Calculated properties

Task: estimate the DFT (LDA) result for Pb2SiN2Cl2 in C2/m, no. 12 (at 4 gigapascals).
Answer: calculated Eg^dir 2.285 eV

Task: estimate the PET-MAD-S 1.6 (machine-learned potential) result for Cd5S4Se in I-4m2, no. 119.
Answer: mean atomic volume 26.0 Å³ per atom

Q: What does DFT-PBE give for Hf2Cr3B6 in Cmmm?
A: The a is 7.394 Å, the unit-cell parameter b is 8.849 Å and the cell length c is 3.381 Å.

Q: What does DFT-PBEsol give for Ba2Cu2PSb in P-6m2, no. 187 (under biaxial strain of +3% in the (0001) plane)?
A: The mean atomic volume is 26.3 Å³ per atom.

Q: What does MACE-MPA-0+D3(BJ) (machine-learned potential) give for trigonal tellurium in P3_121, no. 152 (under uniaxial strain of +2.4% in the [1-100] direction) (remark: doubtful: it relaxed to a cell whose proportions differ from the given one's by over 8%)?
A: The mean atomic volume is 30.9 Å³ per atom.
As measured, unstrained Te (P3121) has a volume of 33.94 Å³/atom (diffraction).

Task: estimate the DFT-PBE result for CaZrIn3Sn3 in P4mm, no. 99.
Answer: a 4.585 Å, cell length c 9.622 Å, crystal density 6.830 g/cc and average distance from each atom to its closest neighbor 3.212 Å

Task: estimate the DFT-PBEsol result for CaMnBi2 in P4/nmm, no. 129 (+3% [110]/[001] shear strain) (remark: not the ground state).
Answer: total magnetic moment per atom 0.94 μ_B/atom

Task: estimate the RPBE result for HfZrO4 in P-4m2 (-1% biaxial strain in the (001) plane).
Answer: calculated Eg^dir 4.470 eV

Q: What does LAK give for VAg3 in Pm-3m, no. 221?
A: The total magnetic moment per atom is 0.96 μ_B/atom.

Task: estimate the GFN1-xTB (tight binding) result for alpha-silicon nitride (under biaxial strain of +0.75% in the (0001) plane).
Answer: calculated Eg^dir 4.697 eV
As measured, unstrained Si3N4 (P31c) has an optical gap of 5.6 eV (powder, diffuse reflectance edge).

Task: estimate the PBE0@PBE result for MgCdS2 in P3m1, no. 156 (under uniaxial strain of -1% in the [11-20] direction).
Answer: calculated band gap 3.66 eV

Task: estimate the r2SCAN+D3(BJ) result for ZrSn2S6 in C2/m, no. 12 (under biaxial strain of -0.75% in the (001) plane).
Answer: longest S bond length in the first coordination shell 2.598 Å and strain component in the direction normal to (001) 0.514 %

Q: What does DFT-r2SCAN give for CdZn9 in Amm2, no. 38 (under biaxial strain of -0.75% in the (001) plane)?
A: The a is 4.411 Å, the unit-cell parameter b is 2.756 Å, the cell length c is 24.54 Å, the crystal density is 7.801 g/cc, the average distance from each atom to its closest neighbor is 2.705 Å and the d_min(Zn–first shell) is 2.695 Å.

Q: What does GFN1-xTB (tight binding) give for TiO2 in P3221 (-2.4% biaxial strain in the (11-20) plane)?
A: The mean atomic volume is 16.2 Å³ per atom.
In experiments on unstrained TiO2 (P42/mnm), the volume is 10.41 Å³/atom (diffraction).

Q: What does DFT-PBE give for ZrMn6Al6 in Immm?
A: The a is 5.062 Å, the unit-cell parameter b is 8.408 Å and the cell length c is 8.565 Å.

Task: estimate the DFT-PBEsol result for IrRh in P-3m1, no. 164.
Answer: mean atomic volume 13.9 Å³ per atom

Task: estimate the DFT (LDA) result for MgZn2O3 in P3m1, no. 156 (under biaxial strain of +1.5% in the (10-10) plane).
Answer: strain-induced change in total energy 2.834 meV atom⁻¹ and mean in-plane stress σ∥ (positive = tensile) 2.649 GPa

Task: estimate the MACE-MPA-0 (machine-learned potential) result for an ultrathin sheet of lead(II) oxide (+1.5% in-plane biaxial strain).
Answer: strain-induced change in total energy 2.665 meV atom⁻¹ and average in-plane stress (tensile positive) 0.632 N/m

Task: estimate the DFT (LDA) result for GeSi2O6 in C222, no. 21 (+3% axial strain along [001] at fixed cross-section).
Answer: average distance from each atom to its closest neighbor 1.632 Å, d_min(O–first shell) 1.618 Å and longest O bond length in the first coordination shell 1.731 Å

Q: What does MACE-MPA-0 (machine-learned potential) give for MgCd3Zn2O6 in P3m1?
A: The mean atomic volume is 14.6 Å³ per atom.

Q: What does DFT-PBEsol give for ZrNbP in Pnma, no. 62 (under biaxial strain of -2.4% in the (001) plane)?
A: The calculated band gap is 0.00 eV.

Task: estimate the rev-vdW-DF2 result for Cr2SeTe in P4mm.
Answer: mean atomic volume 20.2 Å³ per atom

Task: estimate the DFT-r2SCAN result for KBiHf2O6 in Pmm2, no. 25 (under uniaxial strain of +1.5% in the [010] direction).
Answer: longest Hf bond length in the first coordination shell 2.202 Å and mean lateral strain ε_lat -0.389 %

Q: What does DFT (LDA) give for Ga2Se2Te in R-3m, no. 166?
A: The ΔHf is -0.38 eV atom⁻¹.